With PBEsol, we obtain for cubic LiScAuAl (F4̄3m) (remark: without LO-TO splitting) a highest Γ-point phonon frequency of 381 cm^-1.

With EAM (force field), we obtain for rhombohedral TiTa₄ (R3̄m) ((0001)-plane biaxial strain: -2.4%) an E(ε) − E(0) of 20.07 meV per atom and a mean in-plane normal stress in the tension-positive convention of -7.586 GPa.

Experiment gives LuBi2O4Cl (P4/mmm) a volume of 16.18 Å³/atom (diffraction). With r2SCAN, we obtain for tetragonal LuBi₂O₄Cl (P4/mmm) a cell volume per atom of 16.4 Å³ per atom.

Calculations on tetragonal PdIn₂ (I4/mcm) with PBEsol yield a frequency of the lowest Γ-point optical mode (negative values denote imaginary frequencies) of 78.33 cm^-1.

Calculations on B20 PdAl ((001)-plane biaxial strain: +2%) with r2SCAN yield a frequency of the lowest Γ-point optical mode (negative values denote imaginary frequencies) of 120.3 cm^-1.

With SCAN+rVV10, we obtain for rhombohedral TiSn₃C₄ (R3m) a directionally averaged hole effective mass (harmonic mean) of 0.439 m0.

Calculations on monoclinic Rb₂Zn₂OSe₂ (C2/m) (+2% uniaxial deformation along [100]) with DD-r²SCANH yield a theoretical direct band gap of 3.818 eV.

Calculations on Ba2SrNSb (P4/mmm) with HSE06 yield an electron effective mass m* of 0.17 m0.

Calculations on NaTaO2 (P63/mmc) with LDA yield an incompressibility of 179 GPa.

Calculations on tetragonal ordered Mo₀.₅W₀.₅S₃ (P4cc) with rVV10 (remark: doubtful: the cell and its end members may not have kept one structure) yield a ΔE_mix vs. P4/ncc WS₃ and P4/ncc MoS₃ of -0.098 meV per atom.

Calculations on MgMoCu2 (P4/mmm) with LAK yield a near-Fermi-level density of states (DOS, window half-width ≈ 0.2 eV) of 0.406 states/eV per atom and a Fermi velocity averaged over the Fermi surface of 5.838 10⁵ m/s.

With r2SCAN, we obtain for La4Pt2Cu3Ag3 (Fmm2) a mass per unit volume of 8.853 g cm⁻³, a mean nearest-neighbour distance of 2.711 Å, a cell length a of 7.737 Å, a unit-cell parameter b of 8.772 Å, a lattice parameter c of 16.14 Å and an average distance from Cu to its 3 nearest neighbors of 2.530 Å.

With PET-MAD-S 1.6 (machine-learned potential), we obtain for tetragonal Ru₃GeSi₂ (P4/mmm) a cell volume per atom of 12.8 Å³ per atom.

Calculations on tetragonal Ga₄BP₅ (I4̄m2) with MGGAC yield an electron effective mass m* of 0.43 m0.

With r2SCAN, we obtain for hexagonal AgTlTe (P6̄m2) a total energy with respect to the Pnma structure of 25.04 meV per atom.

With r²SCAN+D3(BJ)-ATM, we obtain for rhombohedral BeZn₄S₃Te₂ (R3m) ((101̄0)-plane biaxial strain: +1%) an E(ε) − E(0) of 1.651 meV per atom and a mean in-plane normal stress in the tension-positive convention of 1.206 GPa.

With r2SCAN, we obtain for chalcopyrite MgGeAs₂ a cell length a of 5.957 Å, a lattice parameter c of 11.11 Å, a mass per unit volume of 4.158 g cm⁻³, a mean nearest-neighbour distance of 2.482 Å and an average distance from Ge to its 4 nearest neighbors of 2.439 Å.

With rSCAN, we obtain for hexagonal ScCuSi (P6₃/mmc) ((0001)-plane biaxial strain: +1.6%) a theoretical band-gap energy of 0.00 eV.

With mBEEF, we obtain for trigonal Sc₃HfSb₂C₂ (P3m1) a cell volume per atom of 17.6 Å³ per atom.

Calculations on monoclinic KHS (P2₁/m) with r2SCAN yield a frequency of the lowest Γ-point optical mode (negative values denote imaginary frequencies) of 55.63 cm^-1, a mean clamped-ion dielectric constant of 2.708 and a mean long-wavelength refractive index of 1.646.

With HISS, we obtain for tetragonal Ni₂AuZn₃ (P4/mmm) a frequency of the lowest Γ-point optical mode (negative values denote imaginary frequencies) of 57.54 cm^-1.

With SevenNet-l3i5 (machine-learned potential), we obtain for Cs2AgI (P4/mmm) a Hill shear modulus of 4.73 GPa, a Young's modulus E in the Hill approximation of 12.46 GPa, a C11 of 17.71 GPa, a C12 of 6.64 GPa, a C13 of 7.08 GPa and a C33 of 26.41 GPa.

When SrSnO3 (Pnma) is measured, the band gap is 3.88 eV (powder, optical absorption edge). Calculations on monoclinic SrSnO₃ (C2/m) with HSE06 yield a theoretical band-gap energy of 3.93 eV.

With r2SCAN, we obtain for orthorhombic MnRh (Pmma) (remark: not the ground state; doubtful; without LO-TO splitting) a highest Γ-point phonon frequency of 269 cm^-1.

With WC, we obtain for Sc3TiCu4 (P4/mmm) a net magnetic moment μ of 0.09 μB per atom.

Calculations on orthorhombic HfSiGe₂O₈ (Cmm2) with PBEsol (remark: without LO-TO splitting) yield a highest Γ-point phonon frequency of 855 cm^-1.

With PET-OMat-S (machine-learned potential), we obtain for trigonal Ba₄Ga₃Si₅ (P3m1) a Hill shear modulus of 34.13 GPa, a Young's modulus E in the Hill approximation of 81.76 GPa, a max. Γ phonon freq. (computed cell) of 368.4 cm^-1, a ΔE_mix vs. P3̄m1 BaSi₂ and P3̄m1 BaGa₂ of -35.24 meV per atom, a Poisson's ratio from the Hill-averaged bulk and shear moduli of 0.198 and a polycrystalline longitudinal elastic wave velocity v_l of 4.412 km/s.

With r2SCAN, we obtain for orthorhombic Cs₂SnBrCl₃I₂ (Fmm2) a maximum first-shell Cs–neighbour separation r_max of 4.025 Å.

With PBEsol, we obtain for Sr2Ge4Sb3As (Cm) an enthalpy of formation of -0.33 eV atom⁻¹.

Calculations on monoclinic Ti₇MnGe₄ (C2/m) ((001)-plane biaxial strain: -0.8%) with HSE06 yield a theoretical band-gap energy of 0.00 eV.

As measured, IrAl (Pm-3m) has a formation enthalpy of -185 kJ/mol (give or take 0.018, by direct synthesis calorimetry). Calculations on trigonal IrAl (P3m1) with LDA (remark: doubtful: it includes the strain energy of another functional's geometry) yield an enthalpy of formation of -0.42 eV atom⁻¹.

Calculations on CdHgSTe (Cm) with HSE06 yield a cell volume per atom of 30.2 Å³ per atom.